Computed values

The (11-20) surface of ScVNO (R3m) (9.0 Å film) was studied in DFT (PBE) (remark: doubtful: it includes the strain energy of another functional's geometry), where its surface energy per unit area equals 2.03 J/m2.
AlN (F-43m) was studied in DFT (PBEsol), where its bulk modulus B equals 202 GPa. Experiment gives AlN (wurtzite, P63mc) a bulk modulus of 210 GPa (derived from measured elastic constants).
Within PET-OMat-S (machine-learned potential), neutral antisite titanium on the tin sublattice in Ti$_3$Sn (Pm$\bar{3}$m) (32-site supercell, μ_Sn at the Sn-rich limit) is found to have a defect formation enthalpy ΔH$_f$ of 1.44 eV.
An atomically thin sheet of TiSnS$_2$Se$_2$ (P2/m) (2 layers thick) was studied in RPBE, where its calculated bandgap equals 0.00 eV.
WMoSi$_4$ (P2$_1$/m) was studied in PET-OMat-S (machine-learned potential), where its average volume per atom equals 13.6 Å^3/atom.
A (0001)-oriented surface of A-type Y$_2$O$_3$ (t$_{film}$ = 5.9 Å) was studied in revPBE, where its calculated bandgap equals 3.92 eV. In the lab, bulk Y2O3 (cubic bixbyite, Ia-3) shows an optical gap of 5.71 eV (powder, diffuse reflectance).
Within DFT (PBE), Sr$_6$N$_2$BiSb (Fm$\bar{3}$m) (remark: doubtful: the gap is so narrow that the bands may be inverted) is found to have a directional harmonic mean hole mass ⟨1/m$_h$*⟩⁻¹ of 0.157 m0.
NbWSe$_4$ (P$\bar{6}$m2) was studied in rev-vdW-DF2, where its D(E) averaged from about 0.4 eV below to about 0.4 eV above E$_F$ equals 0.395 states/eV per atom.